{"compound": "AsCuSeSi", "space_group": "Pmn21", "method": "HSE06", "calculated bandgap [eV]": 0.9}
{"compound": "Ag3CuF6", "space_group": "P21/c", "method": "r2SCAN+rVV10", "calculated bandgap [eV]": 0.0}
{"compound": "post-perovskite F3NaZn", "space_group": "Cmcm", "method": "HSE06", "calculated bandgap [eV]": 6.7}
{"compound": "IPtTl3", "space_group": "Pm-3m", "method": "r2SCAN+rVV10", "calculated bandgap [eV]": 0.0}
{"compound": "GeMgO6Y2", "space_group": "R3", "method": "HSE06", "calculated bandgap [eV]": 6.5}
{"compound": "AlF6KRb2", "space_group": "P-3m1", "method": "HSE06", "calculated bandgap [eV]": 7.4}
{"compound": "AuO2Sc", "space_group": "P63/mmc", "method": "HSE06", "calculated bandgap [eV]": 3.0}
{"compound": "Po4TaTl3", "space_group": "I-43m", "method": "HSE06", "calculated bandgap [eV]": 1.6}
{"compound": "AgInMnTe3", "space_group": "Cm", "method": "HSE06", "calculated bandgap [eV]": 1.3}
{"compound": "Be6C16N3", "space_group": "Cmmm", "system": "without spin polarization", "method": "r²SCAN", "calculated bandgap [eV]": 0.0}
{"compound": "K5S4Sc", "space_group": "I-4", "method": "HSE06", "calculated bandgap [eV]": 3.0}
{"compound": "B2FO4Sb", "space_group": "Pmn21", "method": "r2SCANh", "calculated bandgap [eV]": 5.3}
{"compound": "Lu2O2Te", "space_group": "I4/mmm", "method": "HSE06", "calculated bandgap [eV]": 1.2}
{"compound": "F6H2NaO6P3", "space_group": "C2/c", "method": "evGW0", "calculated bandgap [eV]": 10.9}
{"compound": "BF6NS2", "space_group": "Imm2", "method": "HSE06", "calculated bandgap [eV]": 3.5}
{"compound": "Mg3Ni2As", "space_group": "Fd-3m", "method": "r²SCAN", "calculated bandgap [eV]": 0.0}
{"compound": "CuScZn", "space_group": "Amm2", "method": "r²SCAN", "calculated bandgap [eV]": 0.0}
{"compound": "AcKPoTe", "space_group": "P-6m2", "method": "r2SCAN+rVV10", "calculated bandgap [eV]": 1.9}
{"compound": "As3Mn2O12Pr", "space_group": "P3", "method": "r²SCAN", "remark": "4f levels left out", "calculated bandgap [eV]": 1.4}
{"compound": "scheelite-type PbWO4", "space_group": "I41/a", "system": "start: r²SCAN", "lab value": "optical gap = 4.3 eV (exciton peak from polarized reflectivity)", "method": "GW (G0W0 from r2SCAN)", "calculated bandgap [eV]": 5.1}
{"compound": "PaRbSe3", "space_group": "P63/mmc", "method": "HSE06", "calculated bandgap [eV]": 1.3}
{"compound": "arsenopyrite-type RuSbTe", "lab value": "band gap = 0.5 eV", "method": "HSE06", "calculated bandgap [eV]": 1.1}
{"compound": "AgCs2F6K", "space_group": "I4/mmm", "method": "HSE06", "calculated bandgap [eV]": 1.9}
{"compound": "F4Zr", "space_group": "P21/c", "method": "HSE06", "calculated bandgap [eV]": 7.8}
{"compound": "Cd2Te3Tl2", "space_group": "I-4m2", "method": "r²SCAN", "calculated bandgap [eV]": 1.1}
{"compound": "AgNaSe", "space_group": "P4/nmm", "method": "HSEsol", "calculated bandgap [eV]": 0.8}
{"compound": "Br2Ge", "space_group": "Pmn21", "method": "HSE06", "calculated bandgap [eV]": 2.4}
{"compound": "La3Li3Sb4", "space_group": "I-43d", "method": "HSE06 with spin-orbit coupling", "calculated bandgap [eV]": 0.4}
{"compound": "Cs2F6InLi", "space_group": "R-3m", "method": "HSE06", "calculated bandgap [eV]": 7.8}
{"compound": "CsLuO8Rb2Ta2", "space_group": "P-3m1", "method": "HSE06", "calculated bandgap [eV]": 6.0}
{"compound": "K3LiO6Pb2", "space_group": "C2/m", "method": "r2SCAN+rVV10", "calculated bandgap [eV]": 2.1}
{"compound": "CaN2Si", "space_group": "I-42d", "system": "start: r²SCAN", "lab value": "CaN2Si (Pbca): optical gap = 4.5 eV (at an unstated temperature, by diffuse reflectance)", "method": "GW (G0W0 from r2SCAN)", "calculated bandgap [eV]": 6.2}